DFT results

Task: estimate the r2SCAN result for Ti2Ni2Ga [P4/mbm].
Answer: formation energy -0.51 eV per atom

Q: What does TASK give for Cl incorporated on the Se sublattice (site 4 of 7) in trigonal Ta2Hf3S3Se7 [P3m1] (site fraction 1/21)?
A: The density of states within about 0.4 eV of the Fermi level is 0.326 states/eV per atom.

Task: estimate the r²SCAN+D3(BJ) result for a sheet of GaCl [C2/m] (3 layers) (remark: doubtful).
Answer: electron effective mass 0.51 electron masses

Q: What does PBEsol give for a neutral B monovacancy in hexagonal HfSc2B6 [P6/mmm] (27-atom supercell, referenced to the pure elements)?
A: The formation energy is 3.81 eV.

Task: estimate the mBEEF result for Pd incorporated on the Ag sublattice (next to 8 Ca) in monoclinic Ag5IrCa6 [C2/m] (site fraction 1/15).
Answer: density of states within about 0.4 eV of the Fermi level 0.522 states/eV per atom

Q: What does PET-MAD-S 1.6 (machine-learned potential) give for a neutral Zn vacancy (site 1 of 3) in SrMg2Zn9 [C2/m] (36-atom cell, from the pure elements)?
A: The formation energy is 0.71 eV.

Q: What does r²SCAN+rVV10 give for a (1 0 1) slab of tetragonal Ga4Co5Mn [P4/mmm] (t_film = 11.1 Å) (remark: doubtful)?
A: The largest spin moment on one atom is 3.756 μB.

Task: estimate the HSE06 result for C incorporated on the O sublattice in cubic Ni2SiO4 [Fd-3m] (3.12% C doping) (remark: doubtful).
Answer: calculated widest gap near the Fermi level 2.694 eV, calculated gap between filled and empty levels 2.694 eV, net spin moment of the cell 30 μB and largest spin moment on one atom 1.716 μB

Q: What does PBEsol give for a (1 0 0) slab of orthorhombic MnCaOS [Cmc2_1] (t_film = 9.4 Å) (remark: not the ground state)?
A: The electron affinity is 3.10 eV.

Q: What does optB88-vdW give for Na substituting for Li in LiO8 [P-1] (1 in 4) (remark: doubtful: it includes the strain energy of another functional's geometry)?
A: The substitution energy is 0.42 eV.

Q: What does r2SCAN give for monoclinic Fe2VS4 [Pm]?
A: The formation energy is -0.55 eV per atom.

Q: What does PBEsol give for Cl incorporated on the Si sublattice in C40 CrSi2 [P6_222] (site fraction 1/18)?
A: The substitution energy is 4.21 eV.

Q: What does LDA give for a sheet of SrO4Cl2?
A: The electron affinity is 2.22 eV.

Task: estimate the PBE0 result for orthorhombic SnSr2O4 [Cmce].
Answer: calculated widest gap near the Fermi level 5.403 eV and calculated gap between filled and empty levels 5.403 eV
Experiment gives it an optical gap of 4.6 eV (roughly, at an unstated temperature, by optical absorption).

Q: What does r²SCAN+SOC give for monoclinic SnLa4PTe2 [P2/m]?
A: The density of states within about 0.4 eV of the Fermi level is 0.346 states/eV per atom.

Q: What does LDA give for As incorporated on the P sublattice in cubic PdP3 [Im-3] (site fraction 1/24) (remark: doubtful: it includes the strain energy of another functional's geometry)?
A: The substitution energy is 0.34 eV.